First-principles data

DFT (PBE) predicts that V₆PN₂ (P-31m, No. 162) (P-31m order with 33% unlike pairs) has a cell volume per atom of 11.9 A^3/atom.
PET-MAD-S 1.6 (machine-learned potential) predicts that W₂MoTiSi₅ (Cm, No. 8) has a cell volume per atom of 13.9 A^3/atom.
DFT (PBEsol) gives ZrMn₂ Laves phase (+1.5% uniaxial strain along [11-20]) a cell volume per atom of 13.8 A^3/atom.
DFT (PBE) gives In₂Cu₃Sn₂ (C2/m, No. 12) a cell volume per atom of 20.2 A^3/atom.
PET-MAD-S 1.6 (machine-learned potential) gives TiVCo₂Si₂ (Pmn2₁, No. 31) (-0.75% biaxial strain in the (001) plane) a cell volume per atom of 12.1 A^3/atom.
DFT (PBE) predicts that Al₂NP (P3m1, No. 156) (-3% biaxial strain in the (0001) plane) has a cell volume per atom of 14.6 A^3/atom.
r2SCAN+rVV10 gives AlB₂N₃ (Cm, No. 8) (at 12 GPa) a cell volume per atom of 8.3 A^3/atom.
revTPSS gives NaBr2F (P4/mmm) a cell volume per atom of 24.3 A^3/atom.
PET-OMAD-S (machine-learned potential) gives WPN₃ (Amm2, No. 38) (+1% biaxial strain in the (010) plane) a cell volume per atom of 13.5 A^3/atom.
MACE-MPA-0 (machine-learned potential) predicts that FePt₂Li (P4/mmm, No. 123) (remark: not the ground state) has a cell volume per atom of 13.8 A^3/atom.
rev-vdW-DF2 predicts that cubic CsGeI3 (Pm-3m) has a cell volume per atom of 42.5 A^3/atom. When CsGeI3 (R3m) is measured, the volume is 42.79 Å³/atom (293 K, diffraction).
DFT (PBE) gives HgRuPBi (R3m, No. 160) a cell volume per atom of 22.3 A^3/atom.
AM05 predicts that Zn4GeSiO8 (P3m1) has a cell volume per atom of 11.0 A^3/atom.
DFT (PBE) predicts that willemite-II silicon nitride (at 20 GPa) has a cell volume per atom of 9.1 A^3/atom. Measurements on Si3N4 (P63/m) at ambient pressure find a volume of 10.39 Å³/atom (150 K, diffraction).
rev-vdW-DF2 predicts that ordered Mo₀.₇₅W₀.₂₅S₂ (Imm2, No. 44) (-2% biaxial strain in the (010) plane) has a cell volume per atom of 17.4 A^3/atom.
PBE+rVV10L predicts that platinum (Fm-3m, No. 225) has a cell volume per atom of 15.5 A^3/atom. When Pt (Fm-3m) is measured, the volume is 15.08 Å³/atom (diffraction).